| crystal | symmetry | system | functional | remark | result | lab value |
|---|---|---|---|---|---|---|
| NbVLi$_2$O$_6$ | R$\bar{3}$ | - | GGA-PBEsol | - | theoretical band gap E$_g$ 1.37 eV | - |
| Pb$_2$TiBeSr | P4/nmm | -0.75% biaxial strain in the (001) plane | GGA-PBEsol | doubtful | magnetic moment 0.25 μB/atom | - |
| Ga3AlAs3Sb | P3m1 | +2.4% biaxial strain in the (10-10) plane | GGA-PBEsol | - | cell volume per atom 25.1 Å^3/atom | - |
| GaInO$_3$ | Cm | - | GGA-PBEsol | - | shortest In–neighbor distance in the first coordination shell 2.006 Å; largest In–ligand distance in the first coordination shell 2.214 Å | - |
| wurtzite magnesium oxide | P6$_3$mc | +1.5% biaxial strain in the (11-20) plane | GGA-PBEsol | - | ΔE vs. the undeformed cell 2.474 meV/atom; avg. in-plane stress (+ = tension) 2.373 GPa | - |
| NiMnBaF$_7$ | C2 | - | r²SCAN | - | maximum site-projected spin moment 3.750 μB | - |
| AgLi7O4 | Cm | - | HSEsol | - | theoretical band gap E$_g$ 3.60 eV | - |
| YbTe | Fm-3m | - | PBEsol+SOC | - | N(E) within ~0.2 eV of E$_F$ 1.032 states/eV per atom; mean magnitude of the group velocity on the Fermi surface 1.041 10⁵ m/s | - |
| WHf$_4$Si$_5$ | R$\bar{3}$m | at 9 GPa | GGA-PBEsol | - | cell volume per atom 16.9 Å^3/atom | - |
| GeSiO$_3$ | Amm2 | - | GGA-PBEsol | - | average electron effective mass 0.46 m₀ | - |
| MoVTaO$_8$ | Cm | +2% uniaxial strain along [001] | r²SCAN | - | average electron effective mass 1.30 m₀ | - |
| ScLaMgO$_4$ | I4mm | - | SCAN | - | average electron effective mass 0.64 m₀ | - |
| PtNbS$_4$ | - | atomically thin sheet, +4.8% biaxial strain in its plane | GGA-PBEsol | - | electron work function 5.63 eV | - |
| Na2CO3 | C2/m | +2.4% biaxial strain in the (100) plane | GGA-PBE | - | average electron effective mass 0.61 m₀ | - |
| ScInN2 | P4/mmm | - | PET-MAD-S 1.6 (machine-learned potential) | - | ΔE$_f$ -1.05 eV per atom | - |
| PbZrBa$_2$O$_6$ | I4/m | - | MS2 | - | cell volume per atom 15.2 Å^3/atom | - |
| MoSiC2 | P63mc | -2% biaxial strain in the (0001) plane | MACE-MPA-0 (machine-learned potential) | - | lowest optical-branch frequency at the BZ center (negative for an imaginary mode) 81.16 cm-1 | - |
| TaBiCl$_8$ | P2 | - | PBE+D3(BJ) | - | mass per unit volume 3.822 g/cm³; mean nearest-neighbour (NN) spacing 2.396 Å; lattice parameter a 6.241 Å; length of lattice vector b 7.630 Å; unit-cell parameter c 6.506 Å; lattice parameter β (conventional cell) 109.2 ° | - |
| VNI | Cmmm | at 6 GPa | GGA-PBE | - | theoretical band gap E$_g$ 0.00 eV | - |
| Eu2Mn2CoSi5 | Ibam | - | PBE+U | - | maximum site-projected spin moment 6.650 μB | - |
| Sn$_2$CuAgNi$_4$ | P4/mmm | -1% biaxial strain in the (100) plane | GGA-PBE | - | N(E) within ~0.2 eV of E$_F$ 0.586 states/eV per atom; ΔE vs. the undeformed cell 2.065 meV/atom; avg. in-plane stress (+ = tension) -2.367 GPa | - |
| lead titanate (PbTiO$_3$) | Amm2 | - | SevenNet-0+D3(BJ) (machine-learned potential) | - | ΔE$_f$ -2.40 eV per atom | PbTiO3 (P4mm): formation enthalpy = -1194 kJ/mol (298 K, Kubaschewski's thermochemical tables) |
| MgAl2TiO6 | P4/mmm | - | r²SCAN | doubtful | average electron effective mass 1.01 m₀ | - |
| Cd$_2$SSe | P$\bar{4}$m2 | -1.2% biaxial strain in the (001) plane | PET-OMAD-S (machine-learned potential) | - | cell volume per atom 26.2 Å^3/atom | - |
| MnCl2 | P-3m1 | on the lattice of TiCl2 | r2SCAN+rVV10 | - | magnetic moment 1.67 μB/atom | - |
| TiZnTe4 | P2/m, #10 | - | r2SCAN+rVV10 | doubtful: it includes the strain energy of another functional's geometry | ΔE$_f$ -0.41 eV per atom | - |
| InAl$_2$N$_3$ | Immm | on the lattice of Sc2InN3 | HSE03 | - | theoretical minimum direct band gap 2.139 eV | - |
| MnP-type platinum monogermanide | Pnma | - | r²SCAN | - | N(E) within ~0.2 eV of E$_F$ 0.237 states/eV per atom | - |
| InAuS$_2$ | P3m1 | - | GGA-PBEsol | without LO-TO splitting | highest phonon wavenumber at q = 0 (without LO–TO splitting) 291 cm-1 | - |
| yttrium hexaboride (YB$_6$) | Pm$\bar{3}$m | - | SCAN | - | cell volume per atom 9.7 Å^3/atom | - |
| TiVHfN$_3$ | P3m1 | - | GGA-PBEsol | - | lattice parameter a 3.039 Å; unit-cell parameter c 7.301 Å; mass per unit volume 9.081 g/cm³; mean nearest-neighbour (NN) spacing 2.116 Å | - |
| Ga$_6$WTi | C2/m | - | GGA-PBE | - | ΔE$_f$ -0.15 eV per atom | - |